Calculated properties

With PET-OMAD-S+D3(BJ) (machine-learned potential), we obtain for C2H3N (space group P21/c) (at 6 GPa) a volume of 7.3 Å^3/atom. When C2H3N (P21/c) at ambient pressure is measured, the volume is 9.72 Å³/atom (293 K, diffraction).

Calculations on LuCuO3 (space group Pm-3m) with TPSS yield a calculated band gap of 0.00 eV.

With GGA-PBEsol, we obtain for NaScRuH6 (space group F-43m, #216) an average electron effective mass of 0.75 mₑ.

With LDA (VWN), we obtain for Cu2Se3 (space group R-3m, #166) a density of states N(E) averaged over approximately E_F ± 0.2 eV of 0.554 states/eV per atom.

Calculations on CuCoRhF6 (space group P312) (spins up-up-down) with HSE (remark: doubtful: the run may have ended in a false, metastable or unconverged electronic or spin state) yield a relative energy vs. the run started with all spins parallel of 92.54 meV per Co atom.

With PET-OMat-S (machine-learned potential), we obtain for CoCu (space group P-3m1) a softest optical mode frequency at q = 0 (negative if unstable) of 68.12 1/cm.

With PET-MAD-S 1.6 (machine-learned potential), we obtain for Mg2Sc2Nb (space group I4/mmm) a softest optical mode frequency at q = 0 (negative if unstable) of 99.40 1/cm.

Calculations on In2O3 (space group C2/m, #12) with MACE-MPA-0 (machine-learned potential) yield a volume of 12.7 Å^3/atom. Experiment gives In2O3 (R-3c) a volume of 12.61 Å³/atom (diffraction).

Calculations on ZnTe (space group P6422) (at 4 GPa) with TASK yield an average electron effective mass of 0.24 mₑ. In experiments on ZnTe (phase not stated) at ambient pressure, the electron mass is 0.122 m_e (3.5 K, cyclotron resonance).

With HSE, we obtain for Ir7Sn (space group Fm-3m, #225) (remark: doubtful: it includes the strain energy of another functional's geometry) a formation enthalpy of -0.06 eV per atom.

Calculations on HgPd2Ag (space group Fm-3m, #225) with AM05 yield a formation enthalpy of -0.28 eV per atom.

Calculations on Zn2Hg2SSe3 (space group P3m1) (+1.6% biaxial strain in the (0001) plane) with LDA (remark: doubtful: the gap is so narrow that the bands may be crossed or inverted) yield a calculated minimum direct energy gap of 0.142 eV.